With MACE-MPA-0 (machine-learned potential), we obtain for C49 ZrSi2 (+1.5% uniaxial strain along [100]) a strain energy of 2.740 meV per atom and an applied uniaxial stress (σ > 0 for tension) of 3.490 GPa.

Calculations on BiNbO4 (bismuth niobium oxide) [No. 36] (-2% uniaxial strain along [010]) with PET-OMat-S (machine-learned potential) yield a strain energy of 1.429 meV per atom and an applied uniaxial stress (σ > 0 for tension) of -1.539 GPa.

Calculations on beta-tetrathiafulvalene (C6H4S4) (at 1 GPa) with r2SCAN+D3(BJ) yield an atomic volume of 13 A^3/atom. In experiments on C6H4S4 (P-1) at ambient pressure, the volume is 14.46 Å³/atom (100 K, diffraction).

Calculations on AlB4N5 [I-4] (+3% uniaxial strain along [001], other dimensions held) with r²SCAN yield a theoretical band gap of 4.3 eV.

With rVV10, we obtain for C18H22As2O4 [P-1] a ΔH_f of -0.2 eV atom⁻¹.

With GAM, we obtain for ScZr3Cu4 [I4/mmm] (I4/mmm order with 50% unlike pairs) a density of states within about 0.4 eV of the Fermi energy of 1.175 states/eV per atom.

With HSE12s, we obtain for AuCu3-type Sn3U (remark: not the ground state; doubtful) an atomic volume of 26 A^3/atom. As measured, it has a volume of 24.38 Å³/atom (diffraction).

With MACE-MPA-0 (machine-learned potential), we obtain for InAlB2P4 [I-42m] an isotropic shear modulus μ (Hill approximation) of 33.67 GPa, a modulus of elasticity (Hill average) of 88.47 GPa, an elastic tensor component C11 of 96.37 GPa, an elastic tensor component C12 of 58.60 GPa, an elastic tensor component C13 of 67.58 GPa and an elastic tensor component C33 of 157.2 GPa.

Calculations on Os2Sb2TeS [P-1] (-2.4% uniaxial strain along [010]) with r²SCAN yield a largest Os–ligand distance in the first coordination shell of 2.895 Å and an average Poisson strain of 0.546 %.

With rVV10, we obtain for NiOF3 [No. 12] an atomic volume of 12 A^3/atom.

Calculations on ZrTaN2 (zirconium tantalum nitride) [No. 51] with HSEsol+SOC yield a theoretical band gap of 0.0 eV.

Calculations on TaMo7 intermetallic [No. 123] (-2.4% uniaxial strain along [110], other dimensions held) with GGA-PBEsol yield a strain energy of 14.49 meV per atom and an applied uniaxial stress (σ > 0 for tension) of -12.45 GPa.